Compound & Symmetry & System & Functional & Remark & Result & expt. \\
\hline
Mg4ZnO5 & C2/m & - & GGA-PBEsol & without LO-TO splitting & highest-frequency Γ mode without LO–TO splitting 578 1/cm & - \\
rhombohedral CdPb$_3$Se$_3$Te & R3m & - & MACE-MPA-0 (machine-learned potential) & - & volume per atom 30 Å³ per atom & - \\
monoclinic SnAu$_5$ & C2 & - & PET-OMAD-S (machine-learned potential) & - & lowest optical phonon frequency at Γ (imaginary shown as negative) 36.49 1/cm & - \\
Cu3Au-type Mn$_3$Ge & - & - & r²SCAN & - & unit cell dimension a 3.782 Å; ρ$_{calc}$ 7.290 g/cm³; mean nearest-neighbour distance 2.674 Å; minimum first-shell distance around Ge 2.674 Å; maximum distance from Ge to its first-shell neighbors 2.674 Å & a = 3.802 Å (powder, X-ray Rietveld refinement) \\
cubic Zn$_2$AgPd & Fm-3m & - & GGA-PBEsol & - & second-order elastic constant C$_{44}$ 76.34 GPa; ħω_p (directional average) 8.803 eV; orientationally averaged ρλ figure of merit 7.569 10⁻¹⁶ Ω m²; Poisson's ratio (Hill) 0.401 & - \\
BeZnGe2As4 & I-42m & - & GGA-PBEsol & - & incompressibility 72 GPa & - \\
tetragonal Rh$_2$SrB$_2$N & I4/mmm & - & r²SCAN & - & 300 K lattice-scattering resistivity in the basal plane 10.41 μΩ cm; phonon-limited resistivity along the c axis at 300 K 64.84 μΩ cm; total EPC strength λ 0.337; mean free path l$_e$ of conduction electrons at 300 K 12.99 nm & - \\
TiAuZn & P4mm & - & GGA-PBEsol & - & DOS within ~0.2 eV of E$_F$ 0.896 states/eV per atom; spin polarization near E$_F$ -5.10 %; max. atomic spin moment m$_s$ 0.187 μB; ħω_p (directional average) 5.112 eV; basal-plane Drude plasma energy ħω_p 5.506 eV; c-axis Drude plasma frequency 4.216 eV & - \\
monoclinic Al$_3$In$_3$As$_2$N$_3$Sb & Cm & - & PET-OMAD-S (machine-learned potential) & doubtful: the cell and its end members may not have kept one structure & In$_3$Al$_3$As$_5$Sb–In$_3$Al$_3$N$_5$Sb mixing energy (Cm endmembers as reference) 155.5 meV atom⁻¹ & - \\
BaSrCa2P2O & I4mm & -0.5% uniaxial strain along [001] & HISS & without LO-TO splitting & highest-frequency Γ mode without LO–TO splitting 396 1/cm & - \\
monoclinic SnPbZnMgS$_4$ & P2/m & - & GGA-PBEsol & - & polycrystalline shear modulus in the Voigt-Reuss-Hill approximation 30.04 GPa; Hill Young's modulus E$_H$ 79.12 GPa; highest phonon frequency at q = 0 for the cell used in the calculation 259.7 1/cm; Poisson's ratio (Hill) 0.317; isotropic aggregate V$_P$ 4.521 km/s; speed of sound (shear waves, polycrystal) 2.341 km/s & - \\
monoclinic TlKRb$_2$Br$_4$ & P2/m & - & N12 & doubtful & hole effective mass (harmonic mean over directions) 1.601 m_e & - \\